GW (G0W0@PBE) run on Cd3SeTe2 (space group P3m1) finished: calculated bandgap energy = 0.98 eV
HSE06@PBE run on Ta3SbO10 (space group Pm), -1.6% uniaxial strain parallel to [100] finished: calculated bandgap energy = 3.58 eV
LDA run on vacancy-ordered double perovskite Rb2SnBr6, +3% biaxial strain in (110), no Poisson relaxation finished: strain energy per atom = 9.487 meV atom⁻¹, mean in-plane normal stress in the tension-positive convention = 1.521 GPa
PBEsol+D3(BJ) run on AuAg3In2 (space group P-6m2), +1.2% biaxial strain in the (0001) plane finished: calculated bandgap energy = 0.00 eV
PET-OMat-S (machine-learned potential) run on HfTi3N4 (space group C2/m), (001) biaxial strain, ε = +3% finished: strain energy per atom = 26.10 meV atom⁻¹, mean in-plane normal stress in the tension-positive convention = 13.25 GPa
PBE run on CrMnS2 (space group Imm2) finished: magnetization M = 1.82 Bohr magnetons per atom
PBEsol run on ZrMn6Al3As3 (space group P-6m2) finished: magnetization M = 0.89 Bohr magnetons per atom
r²SCAN run on Ti2Ta2Ru5Al (space group Amm2), +2% strain along the [001] axis, no transverse cell relaxation (remark: doubtful) finished: electronic density of states near the Fermi level (within about 0.2 eV) = 0.314 states/eV per atom
MACE-MPA-0 (machine-learned potential) run on β-Si3N4, initialized in the P63 phase finished: formation energy from the elements = -1.17 eV atom⁻¹; vs experiment: formation enthalpy -828 kJ/mol, or -1.226 eV/atom (powder, 298.15 K, fluorine combustion calorimetry)
rVV10 run on BN (space group P6_3/mmc), (0001) biaxial strain, ε = +0.5% finished: lattice parameter a = 2.528 Å, mass per unit volume = 2.223 g/cm3, mean nearest-neighbor separation = 1.460 Å, smallest first-neighbour distance of boron = 1.460 Å, longest B–neighbour distance in the first coordination sphere = 1.460 Å, lattice strain Δd/d_0 of the (0001) planes = 0.086 %; vs experiment: unstrained BN (hexagonal (h-BN), P63/mmc): a = 2.5, c = 6.6 Å; unstrained BN (layered, graphite-like, P63/mmc): density 2.25 g/cm³
LDA run on Y2Te2Se, 2D sheet finished: EA = 5.18 eV
PBEsol+U run on ZnNi3O4 (space group R-3m), +2% biaxial strain in (0001), no Poisson relaxation finished: largest atomic spin magnetic moment = 1.717 μ_B
EAM (force field) run on Al finished: Voigt–Reuss–Hill shear modulus = 25.67 GPa, modulus of elasticity (Hill average) = 69.10 GPa, elastic stiffness c11 = 104.6 GPa, elastic stiffness c12 = 59.97 GPa, elastic stiffness c44 = 28.17 GPa; vs experiment: shear modulus 25 GPa, Young's modulus 70 GPa (fcc), C11 108 GPa (fcc, single crystal, 298 K), C12 62.6 GPa (single crystal, 293 K, ultrasonic), C44 28.2 GPa (300 K)
PBEsol run on CdMgS2 (space group Cm) finished: average distance from the Mg site to its 4 nearest neighbors = 2.446 Å
PBE run on K4Cd2CS2 (space group P4/mmm), 2 GPa finished: cell volume per atom = 25.6 A^3/atom
PBE run on Al4C2Ge (space group R3m) finished: cell volume per atom = 14.7 A^3/atom